| crystal | space group | case | expt. | method | calculated smallest valence-to-conduction band gap at the same k-point [eV] |
|---|---|---|---|---|---|
| ordered InP0.6As0.4 (11-20) surface | R3m | 8.4-Å-thick slab | InP0.6As0.4 (alloy, F-43m): band gap 0.93 eV (film, 4 K, photoluminescence) | PBEsol+D3(BJ) | 1.234 |